First-principles data

Compound  Symmetry  Case  Theory  Result  lab value
orthorhombic CdPtSn2O6  Cmmm  under 1.5 GPa pressure  HISS  average volume per atom 12.2 Å³ per atom  -
orthorhombic HgBe3S2Se2  Pmm2  under biaxial strain of -0.8% in the (001) plane  DFT-HSE06  computed bandgap 2.31 eV  -
α-AgGaO2  R-3m  +2.25% shear strain between [1-100] and [11-20]  WC  computed bandgap 0.55 eV  unstrained AgGaO2 (α, delafossite, R-3m): band gap = 2.38 eV
orthorhombic silver aluminium oxide (AgAlO2)  Pna2_1  -  SOGGA  computed bandgap 0.69 eV  band gap = 2.95 eV (powder)